Calculations on LaLuO3 (C2/m) (-1% uniaxial strain along [100]) with MACE-MPA-0+D3(BJ) (machine-learned potential) yield a volume per atom of 14.4 Å³/atom. With PBEsol, we obtain for rhombohedral vanadium trioxide a net spin moment of 0.43 μB per atom. Calculations on cubic perovskite lead hafnium oxide with CHGNet 0.3.0 (machine-learned potential) yield a volume per atom of 14.3 Å³/atom. In the lab, PbHfO3 (Pbam) shows a volume of 13.97 Å³/atom (diffraction). With PBE, we obtain for GeSi5 (P3m1) an E_f of 0.01 eV per atom. Calculations on tetragonal Mn1 O6 Sr2 Ti1 (P4/mmm, tetragonal) (-1.6% biaxial strain in the (001) plane) with PBEsol (remark: not the ground state) yield a cell length a of 3.795 Å, a lattice constant c of 7.730 Å, a mass density of 5.577 g/cm³, a mean nearest-neighbour distance of 2.049 Å, a minimum distance from O to its nearest neighbors of 1.887 Å and a largest O–ligand distance in the first coordination shell of 1.978 Å. Calculations on W4Mo3 (Fmm2) with PBEsol yield a volume per atom of 15.6 Å³/atom. Calculations on Co4B3 (C2/c) (+3% uniaxial strain along [010]) with PBEsol yield a net spin moment of 0.12 μB per atom. With PBEsol, we obtain for hexagonal Ge2 Hf1 Ti1 (P-6m2, hexagonal) a calculated electronic band gap of 0.00 eV. Calculations on orthorhombic Al1 B3 N4 (Pmm2, orthorhombic) (at 2 GPa) with PET-MAD-S 1.6+D3(BJ) (machine-learned potential) yield a volume per atom of 10.1 Å³/atom. With r2SCAN, we obtain for cubic Ba2 O6 Ti1 Zr1 (Fm-3m, cubic) (at 5 GPa) a calculated smallest direct gap of 2.894 eV. With PBEsol, we obtain for cubic Hf1 O4 Ti1 (F-43m, cubic) a volume per atom of 26.9 Å³/atom. Calculations on rhombohedral Al1 Ga1 O3 (R3c, rhombohedral) (+1.5% biaxial strain in the (10-10) plane) with PBE0@PBE yield a calculated electronic band gap of 6.19 eV. Experiment gives Al1 Ga1 O3 (alloy, R-3c) a band gap of 6.45 eV (film, XPS energy-loss onset).